{"formula": "PtSe3TeZr", "sg": "P3m1, trigonal", "case": "neutral Zr antisite on the Pt site, pure-element reservoirs, 24-atom supercell", "xc": "PBE+D3(BJ)", "defect formation energy [eV]": -1.3}
{"formula": "Cu2GaInO4", "sg": "C2/m, monoclinic", "case": "neutral vacancy on the In sublattice, simulation box of 32 atoms", "xc": "DFT-PBEsol", "theoretical widest gap near the Fermi level [eV]": 0.880, "theoretical gap between filled and empty levels [eV]": 0.000}
{"formula": "Mn2FeCo2Ni7", "sg": "Pm", "xc": "MEAM (force field)", "bulk modulus [GPa]": 185}
{"formula": "CdZnSeTe", "sg": "R3m", "case": "(11-20) surface, 6.4 Å film", "xc": "PET-OMat-S (machine-learned potential)", "surface energy [J/m2]": 0.3}
{"formula": "orthorhombic tridymite (silicon(IV) oxide)", "sg": "C222_1, orthorhombic", "xc": "DFT-PBE", "energy of formation [eV/atom]": -2.8, "measured": "SiO2 (alpha quartz, P3121): formation enthalpy = -910.7 kJ/mol, or -3.146 eV/atom (single crystal, 298.15 K)"}
{"formula": "C38-type manganese aluminum germanide", "case": "(100) surface, film thickness 9.6 Å", "xc": "DFT-PBEsol", "density of states within about 0.2 eV of the Fermi level [states/eV per atom]": 0.562, "spin polarisation near the Fermi level [%]": -13.93, "largest spin moment on one atom [μB]": 2.520}
{"formula": "orthorhombic molybdenum digermanide", "case": "(010) surface, film thickness 3.5 Å", "xc": "PET-OMAD-S (machine-learned potential)", "surface energy [J/m2]": 1.9}
{"formula": "S4SnTi", "sg": "Imma, orthorhombic", "case": "(110) surface, film thickness 12.5 Å", "xc": "RPBE", "remark": "doubtful: it includes the strain energy of another functional's geometry", "surface energy [J/m2]": 0.1}
{"formula": "GaInTe2", "sg": "P-6m2, hexagonal", "xc": "DFT (LDA)", "energy of formation [eV/atom]": -0.3}
{"formula": "A15 Mo3Al", "sg": "Pm-3n", "xc": "DFT-PBEsol", "energy of formation [eV/atom]": -0.2}
{"formula": "Ir3Se4Te2", "sg": "Cm, monoclinic", "xc": "PET-MAD-S 1.6 (machine-learned potential)", "energy of formation [eV/atom]": -0.4}
{"formula": "Ba2IrO4", "sg": "I4/mmm, tetragonal", "case": "(001) surface, film thickness 6.5 Å", "xc": "DFT-r2SCAN", "surface energy [J/m2]": 0.5}
{"formula": "Ru2TiW", "sg": "P4/mmm, tetragonal", "case": "(110) surface, film thickness 12.5 Å", "xc": "DFT-r2SCAN", "work function [eV]": 4.6}
{"formula": "tetragonal strontium hafnium oxide", "xc": "HSE06@PBE", "theoretical band gap [eV]": 5.9, "measured": "SrHfO3 (cubic perovskite, Pm-3m): band gap = 6.1 eV"}
{"formula": "SSe3TaW", "sg": "P3m1, trigonal", "case": "substitutional Fe impurity at the W site, 1 in every 4 substituted", "xc": "DFT (LDA)", "remark": "doubtful: it includes the strain energy of another functional's geometry", "substitution energy [eV]": 2.2}
{"formula": "MgO4Zn3", "sg": "Cm, monoclinic", "case": "(010) surface, film thickness 8.2 Å", "xc": "DFT-PBE", "electron affinity [eV]": 4.2}
{"formula": "GeMg2O6Ti", "sg": "R3, rhombohedral", "case": "neutral F interstitial defect, pure-element reservoirs, 40-atom supercell", "xc": "DFT-PBE", "defect formation energy [eV]": 1.6}
{"formula": "GeMg2O6Si", "sg": "Cm, monoclinic", "xc": "MACE-MPA-0 (machine-learned potential)", "volume [Å³/atom]": 10}
{"formula": "Ni3Sb2Sn2", "sg": "C2/m, monoclinic", "xc": "DFT-PBEsol", "energy of formation [eV/atom]": -0.3}
{"formula": "CSSc2", "sg": "P3m1, trigonal", "case": "(11-20) surface, film thickness 5.7 Å", "xc": "DFT-PBEsol", "electron affinity [eV]": 2.2}
{"formula": "Ga4Te3Se", "sg": "P-3m1", "case": "Sb substituting for Te (site 3 of 3), 1 in 18", "xc": "r2SCAN+D3(BJ)", "remark": "doubtful", "substitution energy [eV]": 1.2}
{"formula": "potassium acid fluoride", "sg": "I4/mcm, tetragonal", "xc": "PBE+D3", "energy of formation [eV/atom]": -2.5, "measured": "formation enthalpy = -219.98 kcal/mol (298 K)"}
{"formula": "C5Ta2Zr3", "sg": "C2/m, monoclinic", "case": "neutral vacancy on the C sublattice (site 2 of 3), simulation box of 30 atoms", "xc": "DFT-r2SCAN", "mean outward shift of the defect site's first shell of neighbours [Å]": 0.122, "largest shift of a host atom [Å]": 0.170}
{"formula": "CdZnSSe", "sg": "R3m", "case": "neutral Zn vacancy, 28-atom cell", "xc": "DFT (LDA)", "theoretical widest gap near the Fermi level [eV]": 1.101, "theoretical gap between filled and empty levels [eV]": 0.000, "measured": "Cd0.5Zn0.5S0.5Se0.5 (wurtzite, P63mc): band gap = 2.45 eV (film, 300 K, optical transmission)"}